Computed values

Formula; Space group; System; Method; Remark; Result; experimental value
Cd4N3; I4/mmm; -; DFT-PBEsol; -; "calculated density 8.000 g/cm³; avg. NN distance r_NN 2.326 Å; unit cell dimension a 4.651 Å; c lattice constant 9.436 Å; Cd-site bond distance averaged over the first neighbor shell 2.333 Å"; -
magnesium niobium oxide Mg3Nb6O11; #164; -2.25% (0001) biaxial strain, out-of-plane dimension fixed; MN12-SX; -; calculated electronic band gap 1.2 eV; -
ordered Ir3Sn0.5Ge0.5; #125; -; DFT (LDA); doubtful: it includes the strain energy of another functional's geometry; energy difference ΔE with respect to the I-42m ordered configuration -7.202 meV per atom; -
Ag2CuRu2; I4/mmm; -; vdW-DF3-opt1; -; formation energy per atom 0.2 eV atom⁻¹; -
AgAlSiSe4; #82; -; DFT-PBEsol; -; atomic volume 24 Å3/atom; -
KAg3CdC6N6; P312; +1.5% biaxial strain in the (0001) plane, other dimensions held; DFT-r2SCAN; -; calculated direct band gap 2.781 eV; -
titanium molybdenum sulfide Ti2MoS6; -; nanosheet, fixed W2MoS6 cell; DFT-r2SCAN; -; E_vac − E_F 6.0 eV; -
Ti-Ru compound Ti3Ru; #225; -; DFT-PBEsol; -; "density of states within about 0.2 eV of the Fermi energy 1.535 states/eV per atom; mean Fermi velocity ⟨v_F⟩ 3.048 10⁵ m/s; spin polarization ratio near the Fermi energy -11.71 %; maximum site-projected spin moment 0.742 Bohr magnetons; energy difference ΔE with respect to the Immm phase 114.9 meV per atom"; -
Cs-Li-Tl-Bi compound CsLiTlBi; #160; -; DFT-r2SCAN; -; "unit cell dimension a 4.924 Å; c lattice constant 21.59 Å; calculated density 6.079 g/cm³; avg. NN distance r_NN 3.199 Å"; -
beryllium copper lead telluride BeCu2PbTe4; #40; -; DFT-HSE06; -; calculated electronic band gap 0.0 eV; -
Ta-Zn compound TaZn7; #225; -; DFT-HSE06; doubtful: it includes the strain energy of another functional's geometry; formation energy per atom 0.0 eV atom⁻¹; -
NiRh3Co4; P4mm; -; DFT-r2SCAN; -; "density of states within about 0.2 eV of the Fermi energy 1.083 states/eV per atom; spin polarization ratio near the Fermi energy -33.94 %; maximum site-projected spin moment 2.001 Bohr magnetons"; -
C5H6IN3O2; #19; 0.5 GPa; MN12-SX; -; calculated electronic band gap 2.5 eV; C5H6IN3O2 (P212121) at ambient pressure: optical gap 2.53 eV (UV-Vis transmission cutoff)
CsB3S5; #1; -1.5% uniaxial deformation along [100]; optB88-vdW; -; electron band mass 1.16 m_e; -
barium niobium iron sulfide Ba3NbFe2S9; #164; -; DFT-HSE06; -; net magnetic moment μ 0.7 μ_B/atom; -
Mg2Cd5Se2Te5; #160; -; DFT (LDA); -; calculated electronic band gap 0.4 eV; -
ordered Mo0.5W0.5Al5; #149; -; DFT-r2SCAN; -; "unit cell dimension a 4.871 Å; c lattice constant 8.832 Å; calculated density 5.029 g/cm³; avg. NN distance r_NN 2.737 Å"; -
Cs2MnF2Cl4; #139; -; DFT-r2SCAN; -; maximum site-projected spin moment 2.920 Bohr magnetons; -
cesium niobium oxide Cs3NbO4; #44; -1.5% equibiaxial strain in (001); vdW-DF; -; calculated direct band gap 3.438 eV; -
Zn6Hg2S6TeSe; Imm2; -1.6% biaxial strain in the (001) plane; DFT-r2SCAN; -; "reciprocal of the direction-averaged inverse hole effective mass 0.292 m_e; strain energy per atom 2.792 meV per atom; mean in-plane normal stress in the tension-positive convention -1.214 GPa"; -
trimethylamine borane (C3H12BN); #160; 3 GPa; DD-RSH-CAM; -; calculated electronic band gap 10.3 eV; -
Hf-Mo compound HfMo5; #65; -; DFT-r2SCAN; -; bulk modulus B_0 234 GPa; -
zirconium nitride Zr4N3; #65; -; PET-OMAD-S (machine-learned potential); -; atomic volume 14 Å3/atom; -
Au-Cu-Ga compound Au2CuGa; #123; -; DFT-PBEsol; -; "C13 146.3 GPa; C33 155.8 GPa; C44 49.49 GPa; Voigt-Reuss-Hill Poisson ratio ν_VRH 0.428; v_L (polycrystal) 3.533 km/s; speed of sound (shear waves, polycrystal) 1.250 km/s"; -
magnesium vanadium oxide MgV2O5; #63; -2.4% uniaxial deformation along [001]; PBEsol+DMFT; -; calculated electronic band gap 1.0 eV; -
Mn-Cr-Al compound MnCr6Al6; #71; -; PBEsol+SOC; -; "density of states within about 0.4 eV of the Fermi energy 0.842 states/eV per atom; maximum site-projected spin moment 3.359 Bohr magnetons; maximum magnitude of the site-projected orbital moment 0.019 Bohr magnetons"; -
Ti-Pt-Ni compound Ti3Pt2Ni; #11; -; SevenNet-0 (machine-learned potential); -; "Voigt–Reuss–Hill shear modulus 30.49 GPa; aggregate Young's modulus Y (VRH) 85.93 GPa; Voigt-Reuss-Hill Poisson ratio ν_VRH 0.409; v_L (polycrystal) 4.313 km/s; speed of sound (shear waves, polycrystal) 1.689 km/s; Debye temperature from elastic constants 229.4 K"; -
211 MAX phase vanadium aluminum carbide; -; -; RPA@r2SCAN; -; formation energy per atom -0.5 eV atom⁻¹; formation enthalpy -188 kJ/mol (give or take 0.037, at 298 K, from a reaction's equilibrium temperature)
CaGeTe2; #227; -; M06-2X; -; calculated electronic band gap 4.4 eV; -
Ba-Mg-Cu compound Ba4Mg3Cu; #123; -; AM05; -; density of states within about 0.2 eV of the Fermi energy 1.003 states/eV per atom; -
In4BN4As; #160; -; r2SCAN+rVV10; -; calculated electronic band gap 0.0 eV; -
β-InSe; P63/mmc; +3.38% shear strain between [11-20] and [1-100]; HSE06+D3; -; calculated electronic band gap 1.3 eV; unstrained InSe (P63/mmc): band gap 1.27 eV (300 K, optical absorption)